According to r2SCAN+SOC, Ti4AuIn3 (P4/mmm) has a formation energy per atom of -0.31 eV per atom.
According to optPBE-vdW, D022 VPt3 (I4/mmm) has a formation energy per atom of -0.45 eV per atom. In the lab, it shows a formation enthalpy of -110 kJ/mol (direct synthesis calorimetry at 1473 K).
At the DFT (LDA) level, MnTe5 (Cmmm) (remark: not the ground state; doubtful: it includes the strain energy of another functional's geometry) shows a formation energy per atom of 0.09 eV per atom.
At the DFT (r2SCAN) level, LuZnGe (P63/mmc) (remark: doubtful: it relaxed to a cell whose proportions differ from the given one's by over 8%) shows a formation energy per atom of -0.61 eV per atom.
At the DFT (r2SCAN) level, Mn6Ga2C (Fm-3m) (remark: doubtful) shows a formation energy per atom of -0.15 eV per atom.
According to SevenNet-l3i5 (machine-learned potential), PuIn2 (P6/mmm) (remark: not the ground state) has a formation energy per atom of -0.20 eV per atom.
According to hybrid DFT (HSE06), CoPt3 (P4/nmm) (remark: doubtful: it includes the strain energy of another functional's geometry) has a formation energy per atom of -0.10 eV per atom.
At the DFT (LDA) level, TiCoGa2 (Cmcm) (remark: doubtful: it includes the strain energy of another functional's geometry) shows a formation energy per atom of -0.49 eV per atom.